Simulation summary

Crystal & Space group & Case & measured & Theory & Remark & Result \\
\hline
Sr3GaO & Pm-3m & - & - & TM & - & electronic density of states near the Fermi level (within about 0.2 eV) 0.990 states/eV per atom \\
BaNi & P63/mmc & - & - & PBEsol & without LO-TO splitting & highest phonon wavenumber at q = 0 (without LO–TO splitting) 271 cm-1 \\
Li10N3Br & P-6m2 & - & - & PBEsol & without LO-TO splitting & highest phonon wavenumber at q = 0 (without LO–TO splitting) 707 cm-1 \\
tetragonal ZrCo$_2$Sn & I4/mmm, No. 139 & - & ZrCo2Sn (Fm-3m): saturation moment per atom = 0.41 μB & r2SCAN+rVV10 & - & net magnetic moment μ 0.5 μB/atom \\
HP1-silicon(IV) sulfide & P2$_1$/c, No. 14 & uniaxial strain ∥ [010]: +0.8% & - & HSE06+D3 & - & calculated smallest direct gap 4.556 eV \\
HfZrPtS6 & P3m1 & - & - & LDA & doubtful: it includes the strain energy of another functional's geometry & formation energy -1.3 eV per atom \\
rhombohedral PdPbCl$_6$ & R-3m, No. 166 & - & - & r2SCAN & - & lowest zone-centre optic mode frequency (negative when imaginary) -45.10 cm-1 \\
monoclinic In$_2$Br$_4$ICl & Cm, No. 8 & - & - & rVV10 & - & atomic volume 32 Å3/atom \\
cubic K$_2$TiTeO$_6$ & Fm-3m, No. 225 & - & - & r2SCAN+D3(BJ) & - & formation energy -2.2 eV per atom \\
tetragonal NaBa$_4$AgC$_2$O$_{10}$ & I-42m, No. 121 & pressure: 12 GPa & - & r2SCAN & - & atomic volume 13 Å3/atom \\
CdPtF6 & R-3 & - & - & PET-OMat-S (machine-learned potential) & without LO-TO splitting & highest phonon wavenumber at q = 0 (without LO–TO splitting) 578 cm-1 \\
tetragonal LuScAs$_2$O$_8$ & I-4m2, No. 119 & - & - & MACE-MPA-0 (machine-learned potential) & - & G$_{VRH}$ 64.88 GPa; isotropic Young's modulus in the Voigt–Reuss–Hill (VRH) scheme 168.9 GPa; elastic tensor component C$_{11}$ 232.1 GPa; elastic tensor component C$_{12}$ 51.63 GPa; elastic tensor component C$_{13}$ 102.6 GPa; elastic tensor component C$_{33}$ 347.7 GPa \\
Cs2CoCl5F & I4mm & - & - & PBEsol+DMFT & - & largest paramagnetic-state d-shell local moment at long times 1.088 μ_B; largest instantaneous d-shell moment m$_{inst}$ 1.611 μ_B \\
cubic TiOs$_2$Ge & Fm-3m, No. 225 & - & - & HISS & doubtful & calculated smallest direct gap 1.049 eV \\
1T-niobium(IV) selenide & - & uniaxial strain ∥ [1-100]: +0.75% & - & rVV10 & - & lowest zone-centre optic mode frequency (negative when imaginary) 140.2 cm-1 \\
orthorhombic Hf$_3$VO$_8$ & Immm, No. 71 & - & - & PBEsol & - & net magnetic moment μ 0.1 μB/atom \\
monoclinic MgCd$_2$Zn$_3$Te$_6$ & Cm, No. 8 & - & - & r2SCAN+D3(BJ)-ATM & - & CBM effective mass 0.12 m_e \\
rhombohedral silver orthotellurate (Ag$_6$TeO$_6$) & R-3, No. 148 & - & - & MACE-MPA-0 (machine-learned potential) & - & compression modulus 51 GPa \\
orthorhombic FrK$_3$Br$_4$ & Cmmm, No. 65 & with the lattice vectors of FrRb$_3$Br$_4$ & - & HSE06 & - & lowest zone-centre optic mode frequency (negative when imaginary) 30.30 cm-1 \\
γ-SrRh$_2$As$_2$ & - & uniaxial strain ∥ [001]: +1.2% & - & PBEsol & - & lowest zone-centre optic mode frequency (negative when imaginary) 97.39 cm-1 \\
tetragonal Rb$_2$TaSI$_5$ & I4mm, No. 107 & - & - & r2SCAN & - & calculated smallest direct gap 1.149 eV \\
tetragonal NiRu & P4/mmm, No. 123 & with the lattice vectors of NiPt & - & r2SCAN & - & lowest zone-centre optic mode frequency (negative when imaginary) 154.8 cm-1 \\
Al2Tl2TeSe3 & P3m1 & - & - & optPBE-vdW & - & formation energy -0.6 eV per atom \\
monoclinic RbLiCd$_3$O$_4$ & Cm, No. 8 & - & - & MACE-MPA-0 (machine-learned potential) & - & atomic volume 16 Å3/atom \\